DFT results

| Formula | Symmetry | Case | Functional | Average volume per atom [Å^3/atom] | experiment |
|---|---|---|---|---|---|
| monoclinic ordered Cd0.25Zn0.75O | Cm | ε_biax = +1.5% in the (001) plane | SevenNet-l3i5 (machine-learned potential) | 13.6 | - |
| rhombohedral RuNi | R-3m | - | PET-OMat-S (machine-learned potential) | 12.5 | - |
| Cs2TiF6 | P-3m1 | -1.2% uniaxial strain along [1-100] | PBEsol | 18.1 | unstrained Cs2TiF6 (P-3m1): volume 18.59 Å³/atom (295 K, diffraction) |
| trigonal MgCd2ZnS4 | P3m1 | - | PET-OMAD-S (machine-learned potential) | 22.8 | - |